DFT results

With PBE+rVV10L, we obtain for MnFe5Sn2Ge2 (space group Cm, monoclinic) a net moment of 1.10 μB/atom.
With r2SCAN+rVV10, we obtain for cubic CoZrF6 ((110)-plane biaxial strain: +2%) a net moment of 0.38 μB/atom.
Calculations on CdCl2-type NiCl2 with vdW-DF-cx yield a net moment of 0.67 μB/atom.
In the lab, Y3Co8Sn4 (P63mc) shows a saturation moment per atom of 0.1693 μB (polycrystal, 2 K, isothermal magnetisation). With DFT (PBE), we obtain for Y3Co8Sn4 (space group P63mc, hexagonal) a net moment of 0.49 μB/atom.
With DFT (PBE), we obtain for Mn2CuAuIn8 (space group P422, tetragonal) (ε_[110] = +1%, uniaxial) a net moment of 0.02 μB/atom.
Calculations on CoPd2Ni3 (space group C2, monoclinic) (ε_[001] = -3%, uniaxial) with DFT (PBEsol) yield a net moment of 0.74 μB/atom.
With DFT (PBEsol), we obtain for Cr2O3 (space group R-3c) (-0.5% biaxial strain in the (0001) plane) a net moment of 0.00 μB/atom.
In the lab, unstrained Fe2O3 (γ, defect spinel, Fd-3m) shows a saturation moment per atom of 0.472 μB (4.2 K). With WC, we obtain for Fe2O3 (space group R-3c, rhombohedral) ((0001)-plane biaxial strain: -4.5%) a net moment of 0.40 μB/atom.
With DFT (r2SCAN), we obtain for NiCu (space group P-6m2, hexagonal) (remark: doubtful) a net moment of 0.13 μB/atom.
With DFT (r2SCAN), we obtain for Na3LiNiO3 (space group Cc) a net moment of 0.25 μB/atom.
Measurements on Ni (Fm-3m) find a saturation moment per atom of 0.604 μB (fcc). Calculations on Ni (space group Fm-3m) with DFT (PBE) yield a net moment of 0.62 μB/atom.
With DFT (PBEsol), we obtain for Ta5Cr3Al2C6 (space group P3m1) (+3% biaxial strain in the (0001) plane) a net moment of 0.32 μB/atom.
With DFT (r2SCAN), we obtain for Be3Ti (space group R-3m, rhombohedral) a net moment of 0.23 μB/atom.
Calculations on Mn9Zn3O16 (space group C2, monoclinic) with DFT (r2SCAN) yield a net moment of 0.18 μB/atom.
Calculations on Sr2ZrRuO6 (space group P4/mmm) with DFT (PBEsol) (remark: not the ground state) yield a net moment of 0.07 μB/atom.
Calculations on CaMnFeAs2 (space group I-4m2, tetragonal) with DFT (PBE) yield a net moment of 0.52 μB/atom.
With vdW-DF2, we obtain for VOCl (space group Pmmn) a net moment of 0.67 μB/atom.
Calculations on Mn3TeO6 (space group R-3, rhombohedral) ((0001)-plane biaxial strain: +2%) with DFT (PBE) (remark: not the ground state) yield a net moment of 1.50 μB/atom.
Experimentally, unstrained Fe0.6Ni0.4 (alloy, Fm-3m) has a saturation moment per atom of 1.673 μB (5 K, SQUID magnetometry). With DFT (PBEsol), we obtain for Fe3Ni2 (space group C2/m, monoclinic) ((100)-plane biaxial strain: -1.2%) a net moment of 1.73 μB/atom.
With DFT (r2SCAN), we obtain for CoPtCu (space group P3m1, trigonal) (at the lattice parameters of CoAgCu) a net moment of 0.00 μB/atom.
With DFT (PBE), we obtain for FeTiO3 (space group R-3) (on the lattice of FeNiO3) a net moment of 0.80 μB/atom.
Calculations on Mg7Gd6Cu16 (space group Fm-3m, cubic) with PBE+U yield a net moment of 1.57 μB/atom.
Calculations on ordered Ta0.5Nb0.5Co2 (space group R-3m, rhombohedral) (collinear AFM, moments changing sign from one (11-20) plane to the next) with DFT (PBEsol) (remark: doubtful) yield a net moment of 0.14 μB/atom.
With DFT (PBE), we obtain for MnPdCo2 (space group P4mm, tetragonal) (ε_[001] = +1.5%, uniaxial) a net moment of 1.73 μB/atom.
With DFT (PBEsol), we obtain for W2V2Se3Te5 (space group P3m1) (spins ferromagnetic) a net moment of 0.13 μB/atom.
Calculations on Zr6MnTe2 (space group P-62m, hexagonal) ((10-10)-plane biaxial strain: -1.5%) with DFT (PBE) yield a net moment of 0.13 μB/atom.
Calculations on TmAg2B2C (space group I4/mmm) with LAK yield a net moment of 0.25 μB/atom.
Calculations on BaCoSnS4 (space group I-4, tetragonal) (at the lattice parameters of BaCoSnSe4) with DFT (PBE) yield a net moment of 0.43 μB/atom.
With rev-vdW-DF2, we obtain for FeOCl (space group P2/c) (+0.5% uniaxial strain along [100]) a net moment of 0.00 μB/atom.
With PBE+U, we obtain for Gd3OSF5 (space group Pm, monoclinic) a net moment of 2.10 μB/atom.
Calculations on MnRh (space group Pm-3m) (-2% biaxial strain in the (001) plane) with DFT (PBEsol) yield a net moment of 2.01 μB/atom.
Calculations on Ba2FeVO6 (space group Pmm2, orthorhombic) ((100)-plane biaxial strain: -4.5%) with DFT (PBE) yield a net moment of 0.35 μB/atom.